DFT results

When SrVO$_2$H (space group P4/mmm) is calculated with r²SCAN, the magnetization M is 0.00 μB/atom. When Cu2 Ge1 Nd1 P1 (space group I4mm) is calculated with GGA-PBEsol, the magnetization M is 0.69 μB/atom. When GdMnRuGe$_2$ (space group I-4m2) (+1% (001) biaxial strain) is calculated with r²SCAN, the magnetization M is 0.86 μB/atom. We ran HSE on Ba$_3$IrO$_6$ (space group C2/m) and found that its magnetization M is 0.30 μB/atom. We ran TASK on MnFe$_2$Si (space group P4/mmm) (FM configuration) and found that its magnetization M is 0.75 μB/atom. Measurements on MnFe2Si (L21, Fm-3m) find a saturation moment per atom of 0.44 μB (spontaneous magnetisation at 4.2 or 5 K). We ran HSE on Rh$_6$NiPt (space group Cmmm) and found that its magnetization M is 0.45 μB/atom. We ran GGA-PBEsol on Mn$_2$Ni$_3$ (space group R-3m) (-3.6% (10-10) biaxial strain) (remark: doubtful) and found that its magnetization M is 0.22 μB/atom. When FeCo$_2$Ni$_2$ (space group R3m) (+0.75% (0001) biaxial strain) is calculated with GGA-PBEsol, the magnetization M is 1.40 μB/atom. When LiCoCl3 (space group Cmc21) is calculated with r²SCAN+D3(BJ), the magnetization M is 0.60 μB/atom. When MnCu2NiTe4 (space group P-42m) is calculated with HSE, the magnetization M is 0.00 μB/atom. When Heusler TiCo$_2$Sn (space group Fm-3m) is calculated with GGA-PBEsol, the magnetization M is 0.50 μB/atom. In experiments on it, the saturation moment per atom is 0.5 μB (low temperature compared to Tc, SQUID magnetometry). When FeCo$_2$Ga (space group P4/mmm) is calculated with r²SCAN, the magnetization M is 1.27 μB/atom. As measured, FeCo2Ga (Fm-3m) has a saturation moment per atom of 1.26 μB. We ran HSE on RbMgCrCl$_6$ (space group P312) (in the RbMgCrBr$_6$ lattice) and found that its magnetization M is 0.33 μB/atom. When RbFeF$_6$ (space group R-3) is calculated with HSE, the magnetization M is 0.38 μB/atom. We ran LDA on MnIr$_2$Zn (space group Fm-3m) (remark: not the ground state) and found that its magnetization M is 0.77 μB/atom. When Hf$_4$CrCN$_4$ (space group I4mm) is calculated with r²SCAN, the magnetization M is 0.31 μB/atom.